{"compound": "beta′-CuZn", "method": "DFT (PBEsol)", "density of states within about 0.2 eV of the Fermi level [states/eV per atom]": 0.253, "mean Fermi velocity [10⁵ m/s]": 12.80}
{"compound": "graphite (C)", "space_group": "P63/mmc", "system": "sheet, 3 layers", "method": "DFT (PBE)", "work function [eV]": 4.30, "experimental value": "C (graphene monolayer on H-terminated SiC, P63/mmc): work function 4.79 eV (monolayer, film, frequency-modulated Kelvin probe force microscopy)"}